BLYP gives rhombohedral Sb2Te3 (remark: it relaxed far from the starting structure) a formation energy of -0.10 eV per atom. Experimentally, it has a formation enthalpy of -56.5 kJ/mol, or -0.117 eV/atom (rhombohedral, 298 K).
r²SCANh gives EuF2 [Fm-3m] (remark: without LO-TO splitting) a highest zone-center phonon frequency of 288 cm⁻¹.
HSEsol predicts that LaRu4Sb12 [Im-3] (remark: perhaps far from converged in the k-mesh) has an isotropic shear modulus of 61.2 GPa, an isotropic Young's modulus of 157 GPa, an isotropic Poisson's ratio of 0.280, an elastic constant C11 of 236 GPa, an elastic constant C12 of 60.3 GPa and an elastic constant C13 of 60.3 GPa. Measurements on it find a C11 of 167.6 GPa (single crystal, 77 K, ultrasound).
HSE06+D3 predicts that KBH4 [P42/nmc] has a lattice constant a of 4.598 Å and a lattice constant c of 6.458 Å. In experiments on it, a = 4.684, c = 6.571 Å (diffraction).